Crystal  Symmetry  Case  Functional  Result  observed
Pt11Ge6  Amm2, orthorhombic  -  GGA-PBEsol  net spin moment 0.00 μ_B/atom  -
Ti3AgAu2Al3  Cmcm, orthorhombic  -  r²SCAN  density ρ 7.88 g/cm³; atomization energy per atom 4.06 eV/atom; Fermi-level density of states 0.659 per eV per atom  -
CuW2N3  P-6m2, hexagonal  -  r²SCAN  density ρ 12.17 g/cm³; formation energy ΔEcp relative to the most competing phases 60 meV per atom; atomization energy per atom 6.11 eV/atom; Fermi-level density of states 0.23 per eV per atom  -
Ag11V12O36  C2, monoclinic  -  r²SCAN+U  enthalpy of formation -1.74 eV/atom  -
Si30BC28N  P3, trigonal  -  HSE06  computed bandgap 2.80 eV  -
B2 TiOs  -  -  r²SCAN  enthalpy of formation -0.81 eV/atom  -
ScTaCo2Sb2  I-42d, tetragonal  -  HSE06  computed bandgap 1.54 eV  -
Bi2GeO5  Cmc21  -  HSE06  atomic volume 14.9 Å3/atom  volume 14.46 Å³/atom (diffraction)
Lu2NiSb2  R3m, rhombohedral  -  r²SCAN  enthalpy of formation -1.03 eV/atom  -
orthorhombic bismuth metasilicate  Cmc21, orthorhombic  -  an optimally tuned hybrid (PBE-based)  tuned short-range Hartree–Fock exchange fraction 28.7 %; spread of the Wannier function used for tuning 1.03 Å²  -
Sr2MgCrO6  Fm-3m, cubic  -  r²SCAN+U  computed Eg (direct) 0.57 eV  -
Sr4Bi2O  I4mm, tetragonal  -  r²SCAN+rVV10  bulk modulus B 39 GPa  -
Cs2ZnHfS4  Fddd, orthorhombic  -  r²SCAN+rVV10  G-modulus 8 GPa; E 22 GPa  -
BeAu2O4  I41/amd, tetragonal  -  r²SCAN+rVV10  computed bandgap 1.50 eV  -
InGaTe2 (0001)  P-3m1, trigonal  -  r²SCAN+rVV10  surface formation energy 0.12 J m⁻²  -
TbNiIrAs2  P4/nmm, tetragonal  -  r²SCAN  G-modulus 62 GPa; E 164 GPa  -
TiGe2F8  Pc, monoclinic  -  r²SCAN+rVV10  stabilisation energy of the self-trapped hole relative to the delocalised hole 1.47 eV; self-trapped hole level depth 3.08 eV  -
ZnBe3Te4  P63mc, hexagonal  -  r²SCAN  ε∞ (r2SCAN) 7.06  -
Ba7Zr8O24  Pm-3m, cubic  neutral O-site vacancy (V_O), O-rich  r²SCAN  defect formation energy 0.05 eV  -
AuWSbO6  C2221, orthorhombic  -  r²SCAN+U  density ρ 8.26 g/cm³; formation energy ΔEcp relative to the most competing phases 44 meV per atom  -
Zr8O2N7  P3m1  (0001) surface  r²SCAN  surface formation energy 0.10 J m⁻²  -
Sc5Ti4N7  Cm  -  r²SCAN  G-modulus 141 GPa; E 341 GPa  -
PrCuO2  P63/mmc, hexagonal  -  r²SCAN  atomic volume 17.7 Å3/atom  PrCuO2 (R-3m): volume 17.34 Å³/atom (diffraction)
Hg2CdGa2Sn6I14Br2Cl8  P-1, triclinic  -  HSE06+D3  enthalpy of formation -0.72 eV/atom  -